r2SCAN+rVV10 run on Er2CuAl (space group P4/mmm, No. 123) finished: mean atomic volume = 20.9 Å³ per atom
r2SCAN run on ordered Hg0.25Zn0.75O(100) slab (space group Pm, No. 6) finished: γ_surf = 0.79 J m-2
r2SCAN run on HfPd12Ge3 (space group P4/mmm) finished: net spin moment = 0.00 μB/atom
r2SCAN run on LaAgSb2 (space group P4/nmm) finished: formation energy = -0.85 eV atom⁻¹
rev-vdW-DF2 run on Sb8O(NO3)(PO4)7 (space group Cm, No. 8) finished: volumetric mass density = 4.32 g/cm^3, decomposition energy ΔEd (compound minus competing phases) = 62 meV/atom
r2SCAN+rVV10 run on KCaAsTe3 (space group P21/c, No. 14) finished: volumetric mass density = 4.45 g/cm^3, decomposition energy ΔEd (compound minus competing phases) = 77 meV/atom, cohesion energy = 3.20 eV atom⁻¹
r2SCAN run on MgAl2Ge2 (space group P-3m1), (10-11) surface finished: workfunction = 3.83 eV
r2SCAN+U run on GdCu6O8Cl (space group Fm-3m, No. 225) finished: formation energy = -1.25 eV atom⁻¹
r2SCAN run on Rh2CdGe (space group P4/mmm, No. 123) finished: volumetric mass density = 10.76 g/cm^3, decomposition energy ΔEd (compound minus competing phases) = 2 meV/atom, cohesion energy = 4.36 eV atom⁻¹, D(EF) = 0.33 per eV per atom
r2SCAN run on AgZn16Sn15As24N8 (space group P1, No. 1) (remark: the magnetic order is undecided) finished: net spin moment = 0.00 μB/atom
r2SCAN run on ericlaxmanite (Cu4O(AsO4)2), (010) surface plane finished: ionization potential = 6.81 eV
r2SCAN run on Sc5GeTe4 (space group C2/m), (201) surface finished: γ_surf = 0.64 J m-2
r2SCAN run on Zr9C2N4 (space group P-3c1, No. 165) finished: calculated bandgap energy = 0.00 eV
r2SCAN+rVV10 run on IrVSb4C6O6F26 (space group P1, No. 1) finished: calculated bandgap energy = 1.07 eV
r2SCAN run on WTc2Ru5 (space group Amm2, No. 38) finished: shear modulus μ = 182 GPa, Young's modulus E = 462 GPa
r2SCAN run on V3GeC2 (space group P63/mmc, No. 194) finished: maximum local moment m_max = 0.40 μ_B, Js = 0.00 T, magnitude of the spin polarization at the Fermi level = 0.00 %, E(lowest non-FM order) − E(FM) = -5 meV per magnetic atom
HSE06 run on InSe3 (space group P1) finished: calculated bandgap energy = 1.52 eV
r2SCAN+rVV10 run on Ca3MoO6(010) slab (space group P21/c, No. 14) finished: γ_surf = 1.23 J m-2
r2SCAN run on K2NpO4 (space group I4/mmm, No. 139) finished: bulk modulus = 65 GPa
DD-r2SCANH with spin-orbit coupling run on Hg3OCl4 (space group P213) finished: Eg^dir − Eg (DD-r2SCANH) = 0.20 eV
r2SCAN+rVV10 run on BaPt2P3 (space group P21/c) finished: shear modulus μ = 35 GPa, Young's modulus E = 95 GPa
HSE06+D3 run on tin(II) selenide (SnSe) (space group Pnma, No. 62) finished: calculated bandgap energy = 0.82 eV [experiment: band gap = 0.9 eV (orthorhombic GeS type)]
RPBE run on CaNiGe2(110) slab (space group Cmcm, No. 63) (remark: on (110), S next to Ca, H to Ca and Ge) finished: DFT-RPBE energy of side-by-side H2S dissociation products = -1.04 eV
HSE06 run on Li2Ti4O9 (space group P-3c1) finished: calculated direct band gap = 4.77 eV, volumetric mass density = 3.87 g/cm^3, decomposition energy ΔEd (compound minus competing phases) = 14 meV/atom